Computed values

compound, space group, case, method, remark, cell volume per atom [Å3/atom], measured
trigonal Hf1 Se4 Sn1, P-3m1, +2% biaxial strain parallel to (0001), LDA, -, 24.7, -
Mg4Pd3Zn, R-3m, -, HSE06, -, 16.3, -
hexagonal tin monocarbide, P63mc, uniaxial strain ∥ [11-20]: +0.8%, r2SCAN, -, 16.2, -
cubic Ba2 O6 Sb1 Tl1, Fm-3m, -4.5% biaxial strain parallel to (001), HSE06, -, 14.1, -
monoclinic Cs2 Hg1 Se2, C2/m, -, PBEsol, -, 42.1, "Cs2 Hg1 Se2 (Pbam): volume = 39.83 Å³/atom (100 K, diffraction)"
tetragonal Au1 Co1 Cu1 Ni2, P4mm, -0.8% biaxial strain parallel to (001), EAM (force field), -, 12.4, -
YAu2Al, Fm-3m, -, PET-OMAD-S (machine-learned potential), -, 19.1, -
trigonal Cd3 Mg1 S1 Se3, P3m1, -1.5% biaxial strain parallel to (0001), PBEsol, -, 26.2, -
monoclinic C6H11Cl3O2, P21/c, at a pressure of 2 GPa, optPBE-vdW, -, 9.3, "C6H11Cl3O2 (P21/c) at ambient pressure: volume = 10.45 Å³/atom (223 K, diffraction)"
rhombohedral Br6 In1 Ti1, R-3, -, SevenNet-l3i5 (machine-learned potential), -, 30.1, -
cubic C12 Y1, Fm-3m, -, PET-MAD-S 1.6 (machine-learned potential), -, 6.9, -
rhombohedral Br3 I3 Rb2 Zr1, R-3m, -, HSE06, -, 41.5, -
α-UH2O4, -, +3% biaxial strain parallel to (100), r2SCAN, -, 11.3, unstrained UH2O4 (Pbca): volume = 12.59 Å³/atom (diffraction)
monoclinic Co1 Ni1 Si2, P21, +1.2% biaxial strain parallel to (010), PET-OMat-S (machine-learned potential), -, 11.2, -
cubic Fe1 O6 Sr2 Zn1, Fm-3m, -, CHGNet 0.3.0 (machine-learned potential), doubtful: the cell's symmetry or starting geometry may have kept it from a lower structure, 12.2, -
alpha-elemental boron, R-3m, -, MACE-MPA-0 (machine-learned potential), -, 7.2, volume = 7.32 Å³/atom (diffraction)